{"compound": "In₃Al₂N₅", "space_group": "Imm2", "method": "DFT-PBEsol", "atomic volume [Å3/atom]": 13.2}
{"compound": "Tl₂Ga₂SSe₃", "space_group": "P3m1", "system": "P = 1 GPa", "method": "DFT (LDA)", "atomic volume [Å3/atom]": 24.9}
{"compound": "CrBrCl", "space_group": "P4/nmm", "method": "DFT-PBE", "atomic volume [Å3/atom]": 23.0}
{"compound": "K₂ClBr", "space_group": "R3̄m", "method": "SevenNet-0+D3(BJ) (machine-learned potential)", "atomic volume [Å3/atom]": 32.9}
{"compound": "In₂GaP₂As", "space_group": "Imm2", "method": "DFT-r2SCAN", "atomic volume [Å3/atom]": 24.7}
{"compound": "Ta3VO10", "space_group": "Pm", "method": "WC", "atomic volume [Å3/atom]": 13.2}
{"compound": "CdMgBr₂I₂", "space_group": "Pmm2", "method": "PBE+D3(BJ)", "atomic volume [Å3/atom]": 35.8}
{"compound": "MnFeCoNi₉", "space_group": "Amm2", "method": "PET-OMat-S (machine-learned potential)", "atomic volume [Å3/atom]": 11.0}
{"compound": "MgSnSTe", "space_group": "P4/mmm", "system": "P = 1.5 GPa", "method": "DFT-PBE", "atomic volume [Å3/atom]": 25.3}
{"compound": "MoPBr", "space_group": "P6̄m2", "system": "P = 1.5 GPa", "method": "optB88-vdW", "atomic volume [Å3/atom]": 18.7}
{"compound": "antifluorite Li2Te", "space_group": "Fm-3m", "method": "PET-OMAD-S (machine-learned potential)", "atomic volume [Å3/atom]": 22.3, "observed": "volume = 22.93 Å³/atom (diffraction)"}
{"compound": "CrNiAs8", "space_group": "P-31c", "method": "DFT-PBE", "atomic volume [Å3/atom]": 18.3}
{"compound": "Pb₅Se₃Te₂", "space_group": "C2/m", "system": "(001) plane strained biaxially by -1%", "method": "PET-MAD-S 1.6 (machine-learned potential)", "atomic volume [Å3/atom]": 31.4}
{"compound": "Cu₅Cl₄Br", "space_group": "I4/mmm", "method": "DFT-PBEsol", "atomic volume [Å3/atom]": 16.2}
{"compound": "Zn7Cu3", "space_group": "C2", "method": "DFT-PBE", "atomic volume [Å3/atom]": 13.7}
{"compound": "ScInN₂", "space_group": "C2/m", "system": "(001) plane strained biaxially by -1%", "method": "PET-MAD-S 1.6 (machine-learned potential)", "atomic volume [Å3/atom]": 11.8}
{"compound": "NiSi", "space_group": "Pmmn", "method": "TPSS", "atomic volume [Å3/atom]": 11.3, "observed": "NiSi (Pnma): volume = 12.09 Å³/atom (diffraction)"}
{"compound": "YAu₂Tl", "space_group": "Fm3̄m", "method": "AM05", "atomic volume [Å3/atom]": 21.0}
{"compound": "Ta₂NbSi₆", "space_group": "C222", "method": "rSCAN", "atomic volume [Å3/atom]": 14.5}
{"compound": "ε-Ti2N", "space_group": "P42/mnm", "method": "PET-MAD-S 1.6 (machine-learned potential)", "atomic volume [Å3/atom]": 12.3, "observed": "volume = 12.37 Å³/atom (diffraction)"}
{"compound": "ZrPtSi₂", "space_group": "Pmn2₁", "method": "DFT (LDA)", "atomic volume [Å3/atom]": 15.2}
{"compound": "Hg₄ZnTe₅", "space_group": "I4̄m2", "system": "(110) plane strained biaxially by +1.5%", "method": "DFT-PBE", "atomic volume [Å3/atom]": 35.8}
{"compound": "tetragonal ZrOS", "space_group": "P4/nmm", "system": "+0.75% biaxial strain in the (001) plane", "method": "DFT (LDA)", "atomic volume [Å3/atom]": 13.3, "observed": "unstrained ZrOS (P213): volume = 15.40 Å³/atom (diffraction)"}
{"compound": "FeNiSe₂", "space_group": "P3̄m1", "method": "DFT-PBEsol", "atomic volume [Å3/atom]": 14.3}
{"compound": "Sn4Ge2SeTe5", "space_group": "P3m1", "system": "+3% biaxial strain in the (0001) plane", "method": "DFT-PBEsol", "atomic volume [Å3/atom]": 29.4}
{"compound": "rhombohedral WS₂", "system": "+0.8% axial strain in the [112̄0] direction", "method": "GFN1-xTB (tight binding)", "atomic volume [Å3/atom]": 17.0, "observed": "unstrained WS2 (R3m): volume = 17.74 Å³/atom (diffraction)"}
{"compound": "CaCd₂As₂", "space_group": "P3̄m1", "method": "CHGNet 0.3.0 (machine-learned potential)", "atomic volume [Å3/atom]": 24.9, "observed": "volume = 23.99 Å³/atom (diffraction)"}
{"compound": "SnCl₄", "space_group": "P2/c", "method": "rVV10", "atomic volume [Å3/atom]": 26.6}
{"compound": "Ru3Ir5", "space_group": "Amm2", "system": "+1.2% biaxial strain in the (001) plane", "method": "DFT-r2SCAN", "atomic volume [Å3/atom]": 14.2}
{"compound": "Co₃NiSi₈", "space_group": "Cmmm", "system": "(001) plane strained biaxially by +1.6%", "method": "DFT-PBEsol", "atomic volume [Å3/atom]": 12.8}
{"compound": "SrTiO₃", "space_group": "Amm2", "method": "rigid-ion Morse (force field)", "remark": "doubtful", "atomic volume [Å3/atom]": 12.1, "observed": "SrTiO3 (Pm-3m): volume = 11.91 Å³/atom (diffraction)"}
{"compound": "Nb₃TiO₈", "space_group": "P2/m", "method": "DFT-PBEsol", "atomic volume [Å3/atom]": 11.3}